NASICON-type sodium dizirconium tris(phosphate) by r2SCAN+rVV10 -> ΔHf -2.97 eV atom⁻¹
Se8S (C2, no. 5) by r2SCAN+rVV10 -> ΔHf 0.01 eV atom⁻¹
Ti3ON (R-3) by r2SCAN meta-GGA -> ΔHf -1.95 eV atom⁻¹
YZn10Al2 (Fmmm) by r2SCAN meta-GGA -> ΔHf -0.19 eV atom⁻¹
InTiS2 (P63/mmc, no. 194) by r2SCAN meta-GGA -> ΔHf -1.19 eV atom⁻¹
vanadium trifluoride oxide (I41/a, no. 88) by r2SCAN meta-GGA -> ΔHf -2.85 eV atom⁻¹
MgTaN2 (P63/mmc, no. 194), non-spin-polarized by r2SCAN meta-GGA -> ΔHf -1.29 eV atom⁻¹
CaSi3F (P-3m1, no. 164) by r2SCAN meta-GGA -> ΔHf -1.37 eV atom⁻¹
BaY2ReN5 (I4/mcm, no. 140) by HSEsol -> ΔHf -1.08 eV atom⁻¹
BaMg(TeO3)2 (Pa-3, no. 205) by r2SCAN meta-GGA -> ΔHf -1.86 eV atom⁻¹
CuPdPt2O7 (P-1, no. 2) by r2SCAN+U -> ΔHf -0.64 eV atom⁻¹
antifluorite Be2Si by DFT (PBEsol) -> ΔHf 0.23 eV atom⁻¹
V2F5 (C2/c, no. 15) by r2SCAN meta-GGA -> ΔHf -3.14 eV atom⁻¹
YSiF (P4/nmm, no. 129) by r2SCAN meta-GGA -> ΔHf -2.10 eV atom⁻¹
BaNb6S8 (P-6, no. 174) by DFT (PBEsol) -> ΔHf -1.31 eV atom⁻¹
Cd2SiTe4 (I-4, no. 82) by r2SCAN+rVV10 -> ΔHf -0.33 eV atom⁻¹
β-cristobalite SiO2 (I-42d) by r2SCAN meta-GGA -> ΔHf -3.06 eV atom⁻¹ [experiment: SiO2 (cristobalite): formation enthalpy -909.5 kJ/mol (298 K, marked uncertain)]
orthorhombic indium(II) sulfide by HSEsol -> ΔHf -0.64 eV atom⁻¹ [experiment: formation enthalpy -33.6 kcal/mol (298 K, combustion calorimetry)]
NaGeB3 (Pnnm, no. 58) by r2SCAN meta-GGA -> ΔHf -0.09 eV atom⁻¹
Bi4Po3 (R-3m, no. 166) by optB86b-vdW -> ΔHf -0.10 eV atom⁻¹
Mn3FeTe4 (P-3m1) by r2SCAN meta-GGA -> ΔHf -0.38 eV atom⁻¹
Ni5Ge3 (C2/c, no. 15) by r2SCAN meta-GGA -> ΔHf -0.27 eV atom⁻¹
Cs2CdSiO4 (Pca21, no. 29) by r2SCAN+rVV10 -> ΔHf -2.23 eV atom⁻¹
Cs2RbVTe3Se (Pmn21) by r2SCAN+rVV10 -> ΔHf -1.05 eV atom⁻¹
HfSi2As2S2 (P-3m1) by r2SCAN+D4 -> ΔHf -0.84 eV atom⁻¹
ZnBe3Te4 (I-42m, no. 121) by r2SCAN meta-GGA -> ΔHf -0.48 eV atom⁻¹
Ti4SiN3 (P-3m1, no. 164) by r2SCAN meta-GGA -> ΔHf -1.60 eV atom⁻¹
BIBO (Pca21, no. 29) by r2SCAN meta-GGA -> ΔHf -2.31 eV atom⁻¹
FePtSb6 (Pn-3, no. 201) by r2SCAN meta-GGA -> ΔHf -0.21 eV atom⁻¹
Hf2BeB (Amm2, no. 38) by r2SCAN meta-GGA -> ΔHf -0.46 eV atom⁻¹
sodium iodate (Pnma, no. 62) by r2SCAN meta-GGA -> ΔHf -0.96 eV atom⁻¹ [experiment: formation enthalpy -481.8 kJ/mol (298.15 K, National Bureau of Standards evaluation of thermochemical measurements)]
Tl3InTeSe3 (Cm, no. 8) by r2SCAN+rVV10 -> ΔHf -0.47 eV atom⁻¹